Q: What does r2SCAN give for ordered AgIn0.5Al0.5Te2 (No. 82)?
A: The constant-volume temperature coefficient of the bandgap at room temperature is -0.18 meV/K, the fixed-lattice el-ph contribution to ΔE_g(ZPR) is -29 meV and the electron-phonon renormalization of the band gap at room temperature (fixed lattice) is -67 meV.

Task: estimate the r2SCAN result for chalcopyrite cadmium silicon diarsenide.
Answer: lattice dilation term of the bandgap temperature coefficient at room temperature -0.23 meV/K, thermal-expansion term of the zero-point band-gap renormalisation -36 meV and band gap shift at room temperature due to zero-point and thermal lattice expansion -82 meV

Q: What does r2SCAN give for CuAu-I ordered In0.5Ga0.5As (No. 115)?
A: The constant-volume temperature coefficient of the bandgap at room temperature is -0.16 meV/K, the fixed-lattice el-ph contribution to ΔE_g(ZPR) is -23 meV and the electron-phonon renormalization of the band gap at room temperature (fixed lattice) is -59 meV.

Q: What does r2SCAN give for In7GaP8 (F-43m)?
A: The lattice dilation term of the bandgap temperature coefficient at room temperature is -0.06 meV/K, the thermal-expansion term of the zero-point band-gap renormalisation is -21 meV and the band gap shift at room temperature due to zero-point and thermal lattice expansion is -26 meV.

Q: What does r2SCAN give for InAlP2 (I-42d)?
A: The temperature coefficient of the band gap at room temperature is -0.34 meV/K, the zero-point motion correction to the bandgap is -69 meV, the ΔE_g at room temperature relative to the static-lattice gap is -139 meV, the ΔE_g (0 K → 300 K) is -70 meV and the average high-frequency dielectric constant ε_∞ is 8.40.

Q: What does r2SCAN give for post-perovskite magnesium metasilicate?
A: The temperature coefficient of the band gap at room temperature is -1.05 meV/K, the zero-point motion correction to the bandgap is -928 meV, the ΔE_g at room temperature relative to the static-lattice gap is -1078 meV, the ΔE_g (0 K → 300 K) is -150 meV and the average high-frequency dielectric constant ε_∞ is 3.20.
In experiments on MgSiO3 (Pbca), the electronic permittivity is 2.69 (along b, 60 K, polarised infrared reflectance).

Task: estimate the r2SCAN result for NaYP2S6 (No. 2).
Answer: constant-volume temperature coefficient of the bandgap at room temperature -0.95 meV/K, fixed-lattice el-ph contribution to ΔE_g(ZPR) -245 meV and electron-phonon renormalization of the band gap at room temperature (fixed lattice) -433 meV

Task: estimate the r2SCAN result for Cu2CdGeTeS3 (No. 8).
Answer: temperature coefficient of the band gap at room temperature -0.27 meV/K, zero-point motion correction to the bandgap -65 meV, ΔE_g at room temperature relative to the static-lattice gap -113 meV, ΔE_g (0 K → 300 K) -48 meV and average high-frequency dielectric constant ε_∞ 9.60

Task: estimate the r2SCAN result for corundum-type diindium trisulfide.
Answer: constant-volume temperature coefficient of the bandgap at room temperature -0.34 meV/K, fixed-lattice el-ph contribution to ΔE_g(ZPR) -96 meV and electron-phonon renormalization of the band gap at room temperature (fixed lattice) -161 meV

Task: estimate the r2SCAN result for MgZn2S3 (No. 36).
Answer: temperature coefficient of the band gap at room temperature -0.66 meV/K, zero-point motion correction to the bandgap -171 meV, ΔE_g at room temperature relative to the static-lattice gap -298 meV, ΔE_g (0 K → 300 K) -127 meV and average high-frequency dielectric constant ε_∞ 4.80

Q: What does r2SCAN give for enargite-type copper selenophosphate?
A: The lattice dilation term of the bandgap temperature coefficient at room temperature is -0.11 meV/K, the thermal-expansion term of the zero-point band-gap renormalisation is -19 meV and the band gap shift at room temperature due to zero-point and thermal lattice expansion is -39 meV.

Q: What does r2SCAN give for MgHgS2 (P3m1)?
A: The lattice dilation term of the bandgap temperature coefficient at room temperature is -0.03 meV/K, the thermal-expansion term of the zero-point band-gap renormalisation is -13 meV and the band gap shift at room temperature due to zero-point and thermal lattice expansion is -14 meV.

Task: estimate the r2SCAN result for β-NaFeO2-type zinc germanium dinitride.
Answer: temperature coefficient of the band gap at room temperature -0.38 meV/K, zero-point motion correction to the bandgap -243 meV, ΔE_g at room temperature relative to the static-lattice gap -301 meV, ΔE_g (0 K → 300 K) -58 meV and average high-frequency dielectric constant ε_∞ 5.50

Task: estimate the r2SCAN result for InGeTe3 (P-31m).
Answer: constant-volume temperature coefficient of the bandgap at room temperature -0.19 meV/K, fixed-lattice el-ph contribution to ΔE_g(ZPR) -31 meV and electron-phonon renormalization of the band gap at room temperature (fixed lattice) -74 meV

Task: estimate the r2SCAN result for Ca2NF (calcium nitride fluoride) (No. 227).
Answer: constant-volume temperature coefficient of the bandgap at room temperature -0.93 meV/K, fixed-lattice el-ph contribution to ΔE_g(ZPR) -466 meV and electron-phonon renormalization of the band gap at room temperature (fixed lattice) -638 meV

Q: What does r2SCAN give for Sr6YAl(BO3)6 (No. 148)?
A: The constant-volume temperature coefficient of the bandgap at room temperature is -1.21 meV/K, the fixed-lattice el-ph contribution to ΔE_g(ZPR) is -817 meV and the electron-phonon renormalization of the band gap at room temperature (fixed lattice) is -1034 meV.

Q: What does r2SCAN give for chalcopyrite magnesium silicon diphosphide?
A: The temperature coefficient of the band gap at room temperature is -0.32 meV/K, the zero-point motion correction to the bandgap is -79 meV, the ΔE_g at room temperature relative to the static-lattice gap is -139 meV, the ΔE_g (0 K → 300 K) is -60 meV and the average high-frequency dielectric constant ε_∞ is 7.70.
In the lab, it shows an electronic permittivity of 7.622 (single crystal, along c, ellipsometry).

Task: estimate the r2SCAN result for AgCuGa2Se4 (No. 82).
Answer: constant-volume temperature coefficient of the bandgap at room temperature -0.03 meV/K, fixed-lattice el-ph contribution to ΔE_g(ZPR) -27 meV and electron-phonon renormalization of the band gap at room temperature (fixed lattice) -24 meV

Task: estimate the r2SCAN result for LaRhO3 (Pnma).
Answer: temperature coefficient of the band gap at room temperature -0.27 meV/K, zero-point motion correction to the bandgap -159 meV, ΔE_g at room temperature relative to the static-lattice gap -201 meV, ΔE_g (0 K → 300 K) -42 meV and average high-frequency dielectric constant ε_∞ 9.70

Task: estimate the r2SCAN result for AgCdGaTe3 (No. 8).
Answer: constant-volume temperature coefficient of the bandgap at room temperature -0.09 meV/K, fixed-lattice el-ph contribution to ΔE_g(ZPR) -21 meV and electron-phonon renormalization of the band gap at room temperature (fixed lattice) -41 meV

Q: What does r2SCAN give for ordered In0.5Al0.5N (No. 26)?
A: The lattice dilation term of the bandgap temperature coefficient at room temperature is -0.04 meV/K, the thermal-expansion term of the zero-point band-gap renormalisation is -32 meV and the band gap shift at room temperature due to zero-point and thermal lattice expansion is -35 meV.

Q: What does r2SCAN give for Si (elemental silicon)?
A: The constant-volume temperature coefficient of the bandgap at room temperature is -0.22 meV/K, the fixed-lattice el-ph contribution to ΔE_g(ZPR) is -62 meV and the electron-phonon renormalization of the band gap at room temperature (fixed lattice) is -100 meV.

Q: What does r2SCAN give for MgZn3Se4 (P-43m)?
A: The lattice dilation term of the bandgap temperature coefficient at room temperature is -0.08 meV/K, the thermal-expansion term of the zero-point band-gap renormalisation is -18 meV and the band gap shift at room temperature due to zero-point and thermal lattice expansion is -30 meV.

Q: What does r2SCAN give for MgO (magnesium monoxide)?
A: The constant-volume temperature coefficient of the bandgap at room temperature is -0.47 meV/K, the fixed-lattice el-ph contribution to ΔE_g(ZPR) is -566 meV and the electron-phonon renormalization of the band gap at room temperature (fixed lattice) is -623 meV.